Calculated properties

Calculations on BaGa₂O₄ (space group P6₃22, no. 182) with r2SCAN yield an E_form of -2.42 eV atom⁻¹.

With r2SCAN, we obtain for Ag₂P₃ (space group C2/m, no. 12) an E_form of -0.03 eV atom⁻¹.

With r2SCAN, we obtain for Li₂GeO₃ (space group Cmc2₁, no. 36) an E_form of -2.13 eV atom⁻¹.

Calculations on VN₂F₄ (space group P2/m, no. 10) with r²SCAN+U+rVV10 yield an E_form of -2.09 eV atom⁻¹.

Calculations on Na₃As (space group P6₃/mmc, no. 194) with r2SCAN yield an E_form of -0.55 eV atom⁻¹. Experimentally, it has a formation enthalpy of -205.02 kJ/mol, or -0.53122 eV/atom (single crystal, 298.15 K).

With r²SCAN+U, we obtain for Sr₃CoPtO₆ (space group C2/c, no. 15) an E_form of -2.26 eV atom⁻¹.

Calculations on ZnNiF₄ (space group Cmmm, no. 65) with r²SCAN+U yield an E_form of -2.46 eV atom⁻¹.

Calculations on Sc₄Ge₂O (space group I4/mmm, no. 139) with r2SCAN yield an E_form of -1.52 eV atom⁻¹.

Calculations on Na2WO4 (space group Fd-3m) with r2SCAN yield an E_form of -2.34 eV atom⁻¹. In experiments on it, the formation enthalpy is -2.287 eV/atom (reaction calorimetry).

With r²SCAN+rVV10, we obtain for AgGaGeSe₄ (space group I-4, no. 82) an E_form of -0.43 eV atom⁻¹.

Calculations on LaCuO3 (space group Ama2) with r2SCAN yield an E_form of -2.24 eV atom⁻¹.

With r2SCAN, we obtain for CaGeF₆ (space group R-3, no. 148) an E_form of -3.30 eV atom⁻¹.